Compound	Symmetry	System	Method	Remark	Result	experiment
spinel MnO4V2	-	-	DFT-PBEsol	not the ground state	ΔE_f -2.05 eV atom⁻¹	-
rhombohedral BaTiO3	R3m	-1% uniaxial strain along [0001]	PET-MAD-S 1.6 (machine-learned potential)	-	mean atomic volume 12.9 Å³ per atom	unstrained BaTiO3 (R3m): volume = 12.85 Å³/atom (diffraction)
O4RuTa	P21/c, #14	under uniaxial strain of +2.4% in the [001] direction	MACE-MPA-0 (machine-learned potential)	-	strain energy E_s 4.947 meV per atom; stress along the uniaxial loading direction (positive for tension) 6.302 GPa	-
WMoCo6	P-6m2	-1% biaxial strain in the (0001) plane	DFT-PBEsol	-	strain perpendicular to the (0001) plane 0.605 %	-
Cu2CoAg	Pmmm	-	DFT-PBE	-	D(E) averaged from about 0.2 eV below to about 0.2 eV above E_F 0.909 states/eV per atom; spin polarization around the Fermi energy -66.97 %; free-carrier plasma energy averaged over all directions 5.717 eV; direction-averaged resistivity scaling figure of merit (ρ_0λ) 9.934 10⁻¹⁶ Ω m²	-
ordered MgSn0.5Si0.5N2	I-4, #82	+1.6% axial strain along [001] at fixed cross-section	DFT-PBE	-	ε_s 9.9	-
VCo2Si6	P-3m1	-	DFT-PBE	-	ΔE_f -0.33 eV atom⁻¹	-
MnNiTe4Zn2	Pmm2, #25	(001) in-plane biaxial strain of +1%	PET-OMat-S (machine-learned potential)	-	strain energy E_s 0.623 meV per atom; ⟨σ_∥⟩ (tension positive) 0.353 GPa	-